First-principles data

triclinic C$_{20}$H$_{25}$NO$_5$ (P1, #1) | r2SCAN+rVV10 | volume 8.2 A^3/atom
tetragonal Sr$_2$Au$_3$ZnAl$_4$ (P$\bar{4}$m2, #115) | r2SCAN | volume 21.0 A^3/atom
rhombohedral Cs$_4$IrO$_6$ (R$\bar{3}$c, #167) | r2SCAN | volume 22.2 A^3/atom
FeNi3Pd4 (C2/m) | r2SCAN | volume 13.1 A^3/atom
orthorhombic SrBi$_2$Te$_4$ (Cmcm, #63) | r2SCAN+rVV10 | volume 35.7 A^3/atom
AcCoC2 (Amm2) | r2SCAN | volume 14.7 A^3/atom
monoclinic KAsP$_2$S$_6$ (P2$_1$, #4) | r2SCAN+rVV10 | volume 24.3 A^3/atom
monoclinic SrCoZn$_{11}$ (C2/m, #12) | r2SCAN | volume 15.5 A^3/atom
tetragonal CsNdF$_4$ (P4/mmm, #123) | r2SCAN | volume 18.9 A^3/atom
LiPuVF6 (P-31c) | r2SCAN+U | volume 13.5 A^3/atom
Sr3InAlO6 (R-3c) | r2SCAN | volume 13.5 A^3/atom
triclinic CaNi$_2$O$_4$ (P$\bar{1}$, #2) | r2SCAN+U | volume 11.3 A^3/atom
orthorhombic MgRhIn$_3$ (Cmcm, #63) | r2SCAN | volume 21.1 A^3/atom
NaCuMnSe2S (Cmcm) | r2SCAN | volume 19.4 A^3/atom
trigonal BaAu$_2$Ga$_2$Sn (P$\bar{3}$m1, #164) | r2SCAN | volume 23.9 A^3/atom
monoclinic C$_4$H$_{12}$Cl$_4$S$_2$Sn (P2$_1$/c, #14) | r2SCAN+rVV10 | volume 13.1 A^3/atom [observed: volume 13.74 Å³/atom (173 K, diffraction)]
monoclinic Ba$_2$NpO$_2$(PO$_4$)$_2$ (C2/m, #12) | r2SCAN | volume 15.6 A^3/atom
tetragonal La$_2$Ni$_4$AuSn$_3$ (P$\bar{4}$m2, #115) | r2SCAN | volume 20.0 A^3/atom
monoclinic KGeBr$_3$ (potassium germanium bromide) (P2$_1$/m, #11) | r2SCAN+rVV10 | volume 32.0 A^3/atom
SrLa2Ag2Al7 (R-3m) | r2SCAN | volume 21.4 A^3/atom
monoclinic C$_{12}$H$_9$I$_2$N$_3$Pb (Cc, #9) | r2SCAN+rVV10 | volume 13.1 A^3/atom
Fe2Ir9Cu (P4/mmm) | r2SCAN | volume 13.8 A^3/atom
Ta5VPt2 (P-4m2) | r2SCAN | volume 16.7 A^3/atom
C12H21CuN2Si (P-1) | r2SCAN+rVV10 | volume 8.8 A^3/atom
In7Sn2 (P-31m) | r2SCAN | volume 26.6 A^3/atom
triclinic C$_4$H$_9$NaO$_7$ (P$\bar{1}$, #2) | r2SCAN+rVV10 | volume 9.0 A^3/atom [observed: volume 9.69 Å³/atom (293 K, diffraction)]
Ta2FeCoIr2Zn2 (P-4m2) | r2SCAN | volume 14.1 A^3/atom
RbK₂TlI₄ (P2/m) | r2SCAN+rVV10 | volume 44.2 A^3/atom
monoclinic Rb$_3$LiPu$_2$Se$_6$ (C2/m, #12) | r2SCAN+rVV10 | volume 30.3 A^3/atom
monoclinic Cs$_2$Cu$_2$GeBr$_6$ (C2/m, #12) | r2SCAN+rVV10 | volume 31.5 A^3/atom
tetragonal YMnCoSi$_2$ (I$\bar{4}$m2, #119) | r2SCAN | volume 15.4 A^3/atom
orthorhombic YNi$_2$Ga$_5$ (Immm, #71) | r2SCAN | volume 16.0 A^3/atom